We ran LDA on TiSe2 [#60] and found that its density of states N(E) averaged over approximately E_F ± 0.4 eV is 0.427 states/eV per atom. We ran r²SCAN on MoTa [#221] and found that its density of states N(E) averaged over approximately E_F ± 0.4 eV is 0.690 states/eV per atom and its enthalpy of mixing ΔH_mix with respect to pure Im-3m molybdenum and Im-3m tantalum is -196.6 meV atom⁻¹. When rock-salt TiN [Fm-3m] is calculated with SCAN, the density of states N(E) averaged over approximately E_F ± 0.4 eV is 0.400 states/eV per atom. We ran PBEsol on face-centered cubic Li and found that its density of states N(E) averaged over approximately E_F ± 0.4 eV is 0.489 states/eV per atom, its shear modulus (VRH average) is 5.73 GPa, its polycrystalline Young's modulus (Hill) is 15.13 GPa, its elastic stiffness coefficient c11 is 16.41 GPa, its elastic stiffness coefficient c12 is 12.73 GPa and its elastic stiffness coefficient c44 is 11.68 GPa. Experiment gives Li (bcc, Im-3m) a Young's modulus of 11.7 GPa. Experiment gives Li (β (bcc, A2), Im-3m) a shear modulus of 4.2 GPa. When rock-salt TiC [Fm-3m] is calculated with PBEsol, the density of states N(E) averaged over approximately E_F ± 0.4 eV is 0.163 states/eV per atom, the directionally averaged bare plasma frequency is 3.610 eV and the orientation-averaged ρλ product is 23.39 10⁻¹⁶ Ω m². We ran PBE on AuPt3 [#221] and found that its density of states N(E) averaged over approximately E_F ± 0.4 eV is 1.103 states/eV per atom. When PbCa3 [#221] is calculated with r²SCAN (remark: doubtful), the density of states N(E) averaged over approximately E_F ± 0.4 eV is 0.223 states/eV per atom. We ran r²SCAN on Pb [Fm-3m] and found that its density of states N(E) averaged over approximately E_F ± 0.4 eV is 0.478 states/eV per atom. We ran PBEsol on In2SbN [#115] and found that its density of states N(E) averaged over approximately E_F ± 0.4 eV is 0.445 states/eV per atom and its maximum phonon frequency at Γ (simulation cell) is 439.7 cm^-1. We ran PBEsol+SOC on TiInN2 [P4/nmm] (2 + 2 superlattice) and found that its density of states N(E) averaged over approximately E_F ± 0.4 eV is 0.264 states/eV per atom. We ran LAK on Y3MgTl2 [P-3m1] and found that its density of states N(E) averaged over approximately E_F ± 0.4 eV is 0.554 states/eV per atom. When Mg2Ca [#194] is calculated with revTPSS, the density of states N(E) averaged over approximately E_F ± 0.4 eV is 0.664 states/eV per atom. We ran optB88-vdW on LiScAl6 [Fm-3m] and found that its density of states N(E) averaged over approximately E_F ± 0.4 eV is 0.348 states/eV per atom, its maximum phonon frequency at Γ (simulation cell) is 351.1 cm^-1 and its formation energy referenced to the Pm-3m phases of ScAl3 and LiAl3 is 6.535 meV atom⁻¹. We ran LDA on Ti3ZrN4 [#221] and found that its density of states N(E) averaged over approximately E_F ± 0.4 eV is 0.412 states/eV per atom and its formation energy referenced to the Fm-3m phases of TiN and ZrN is 77.65 meV atom⁻¹. When NiOsAl2 [P4/mmm] is calculated with WC, the density of states N(E) averaged over approximately E_F ± 0.4 eV is 0.287 states/eV per atom. When PbSc3Se4 [#221] is calculated with vdW-DF-cx, the density of states N(E) averaged over approximately E_F ± 0.4 eV is 0.621 states/eV per atom. When Zr2Ir [I4/mcm] is calculated with PBE, the density of states N(E) averaged over approximately E_F ± 0.4 eV is 1.081 states/eV per atom. We ran PBE on AlB2-type LuB2 and found that its density of states N(E) averaged over approximately E_F ± 0.4 eV is 0.273 states/eV per atom. We ran PBE on TaTiC2 [P4/mmm] (remark: doubtful) and found that its density of states N(E) averaged over approximately E_F ± 0.4 eV is 0.297 states/eV per atom. We ran PBEsol on L12 In3Sc and found that its density of states N(E) averaged over approximately E_F ± 0.4 eV is 0.461 states/eV per atom, its shear modulus (VRH average) is 28.15 GPa, its polycrystalline Young's modulus (Hill) is 73.93 GPa, its elastic stiffness coefficient c11 is 105.6 GPa, its elastic stiffness coefficient c12 is 46.11 GPa and its elastic stiffness coefficient c44 is 27.14 GPa. When AgTlY2 [#225] is calculated with LDA, the density of states N(E) averaged over approximately E_F ± 0.4 eV is 0.835 states/eV per atom. We ran PBE on LaLi [#123] and found that its density of states N(E) averaged over approximately E_F ± 0.4 eV is 1.432 states/eV per atom, its shear modulus (VRH average) is 10.80 GPa, its polycrystalline Young's modulus (Hill) is 27.96 GPa, its VRH Poisson's ratio is 0.295, its longitudinal wave speed c_L in a polycrystal is 3.000 km/s and its S-wave velocity of the polycrystalline material is 1.619 km/s. When ScMg3B8 [#191] is calculated with PBEsol, the density of states N(E) averaged over approximately E_F ± 0.4 eV is 0.176 states/eV per atom, the shear modulus (VRH average) is 144.7 GPa, the polycrystalline Young's modulus (Hill) is 336.1 GPa, the elastic stiffness coefficient c11 is 471.9 GPa, the elastic stiffness coefficient c13 is 41.15 GPa and the elastic stiffness coefficient c33 is 314.9 GPa. We ran PBE on anti-CdI2-type Ta2C and found that its density of states N(E) averaged over approximately E_F ± 0.4 eV is 0.284 states/eV per atom. We ran AM05 on AuPt2Sc3 [#164] and found that its density of states N(E) averaged over approximately E_F ± 0.4 eV is 0.677 states/eV per atom and its formation energy referenced to the Pm-3m phases of ScAu and ScPt is 5.551 meV atom⁻¹. When ZrHf3N4 [#221] is calculated with PBEsol, the density of states N(E) averaged over approximately E_F ± 0.4 eV is 0.309 states/eV per atom, the shear modulus (VRH average) is 166.4 GPa, the polycrystalline Young's modulus (Hill) is 418.2 GPa, the maximum phonon frequency at Γ (simulation cell) is 528.6 cm^-1, the formation energy referenced to the Fm-3m phases of ZrN and HfN is 0.879 meV atom⁻¹ and the VRH Poisson's ratio is 0.256. We ran PBEsol on V3W [Fm-3m] and found that its density of states N(E) averaged over approximately E_F ± 0.4 eV is 1.245 states/eV per atom, its maximum phonon frequency at Γ (simulation cell) is 285.1 cm^-1 and its enthalpy of mixing ΔH_mix with respect to pure Im-3m vanadium and Im-3m tungsten is -41.29 meV atom⁻¹. When rock-salt ScSe is calculated with LDA, the density of states N(E) averaged over approximately E_F ± 0.4 eV is 0.574 states/eV per atom. We ran PBEsol on rock-salt ZrN [Fm-3m] and found that its density of states N(E) averaged over approximately E_F ± 0.4 eV is 0.323 states/eV per atom, its directionally averaged bare plasma frequency is 8.927 eV and its orientation-averaged ρλ product is 6.540 10⁻¹⁶ Ω m². Measurements on ZrN (Fm-3m) find a plasma energy of 8.07 eV (at room temperature, by spectroscopic ellipsometry, on an epitaxial film). We ran r²SCAN on Mg5Na [#189] and found that its density of states N(E) averaged over approximately E_F ± 0.4 eV is 0.382 states/eV per atom. When Pt3Pd [#221] is calculated with rSCAN (remark: doubtful: the average over energy may be far from the value at the Fermi level itself, and can even change the other way), the density of states N(E) averaged over approximately E_F ± 0.4 eV is 1.457 states/eV per atom. We ran TPSS on Ti3HfH8 [#139] and found that its density of states N(E) averaged over approximately E_F ± 0.4 eV is 0.352 states/eV per atom.